AM05 run on SrTeO4 in C2/c, neutral Sr-on-Te antisite, 24-atom cell finished: net spin moment of the cell = 4 μB, largest spin moment on one atom = 0.905 μB
r2SCAN+SOC run on W5Mo3 in Pmm2, neutral tungsten antisite on the molybdenum site (next to 4 Mo and 4 W), 32-site supercell finished: density of states within about 0.4 eV of the Fermi level = 0.467 states/eV per atom
r2SCAN+SOC run on TaWS2Se2, 2D form (remark: doubtful) finished: work function = 5.9 eV
vdW-DF run on Sc4ZrRh5(110) surface in P4/mmm, 9.0 Å thick film finished: work function = 3.5 eV
PBEsol run on K4MgCdSn2 in P-6m2 finished: shear modulus (Hill average) = 11.09 GPa, Young's modulus (Hill average) = 26.46 GPa, elastic constant C11 = 43.60 GPa, elastic constant C12 = 11.93 GPa, elastic constant C13 = 7.00 GPa, elastic constant C33 = 13.22 GPa
MACE-MPA-0 (machine-learned potential) run on FeNb2Te5S in Cm (remark: doubtful: it includes the strain energy of another functional's geometry) finished: energy of formation = -0.4 eV/atom
PBEsol run on Li2TiN2(11-20) surface in P-3m1, 7.6 Å thick film finished: surface energy = 1.8 J/m2
r2SCAN+SOC run on LaScPd2 in P4/mmm, neutral lanthanum antisite on the palladium site, 32-atom cell, chemical potentials of the pure elements finished: defect formation energy = 2.6 eV
PBEsol+U run on cadmium(II) oxide in Fm-3m finished: volume = 13 Å³/atom; vs experiment: volume = 12.94 Å³/atom (diffraction)
rev-vdW-DF2 run on MgLa3Al2(110) surface in P4/mmm, 10.6 Å thick film finished: work function = 3.1 eV
r2SCAN run on Y2Pd3Pt3Si in P1 finished: volume = 18 Å³/atom
r2SCAN run on β-ditantalum nitride(10-11) surface, 6.7 Å thick film finished: mean distance to the nearest neighbour = 2.079 Å, distance between the film's outermost nuclei = 5.689 Å, shortest distance between two atoms = 2.041 Å
PBEsol run on SrThCl6(10-10) surface in R-3, 9.8 Å thick film finished: mean distance to the nearest neighbour = 2.658 Å, distance between the film's outermost nuclei = 11.04 Å, shortest distance between two atoms = 2.526 Å
PBEsol+DMFT run on NiSe2V2O10 in P-1 finished: largest lasting moment of a d shell in the paramagnet = 1.776 μB, largest instantaneous moment of a d shell = 1.848 μB
MACE-MPA-0 (machine-learned potential) run on CdGa2SnO6 in C2/c finished: lowest optical phonon at the zone centre (negative if imaginary) = 59.42 cm⁻¹
BEEF-vdW run on Zr3InB in Pm-3m finished: density of states within about 0.4 eV of the Fermi level = 0.590 states/eV per atom
PBEsol run on KMg2Cd2As3(11-20) surface in R-3m, 8.8 Å thick film finished: surface energy = 0.5 J/m2
SevenNet-l3i5 (machine-learned potential) run on Nb4GaTe6Se2 in Imm2, neutral niobium monovacancy (next to 3 Nb, 1 Se and 5 Te), 26-atom cell, chemical potentials of the pure elements finished: defect formation energy = 1.9 eV
HSEsol run on CoNi5 in Cmmm, (010) surface, 10.4 Å film (remark: doubtful: the run may have ended in a false, metastable or unconverged electronic or spin state) finished: density of states within about 0.2 eV of the Fermi level = 0.323 states/eV per atom, spin polarisation near the Fermi level = -11.24 %, largest spin moment on one atom = 2.133 μB
r2SCAN run on ZrMo3C2N2 in C2/m, (010) surface, 7.4 Å film finished: work function = 3.6 eV
SCAN run on Cd6STe5 in C222, neutral cadmium monovacancy (next to 4 Te), 24-atom cell, chemical potentials of the pure elements (remark: doubtful: it includes the strain energy of another functional's geometry) finished: defect formation energy = 2.8 eV
MACE-MPA-0 (machine-learned potential) run on Hg2As3Br in C2/c finished: energy of formation = -0.2 eV/atom
PBEsol run on aluminium niobate(001) surface in P2/c, 4.9 Å thick film finished: surface energy = 1.3 J/m2
r2SCAN+rVV10 run on LaNiCu11 in P-1, neutral nickel antisite on the copper site (next to 12 Cu, 1 La and 1 Ni), 26-atom cell, chemical potentials of the pure elements (remark: doubtful: it includes the strain energy of another functional's geometry) finished: defect formation energy = 0.1 eV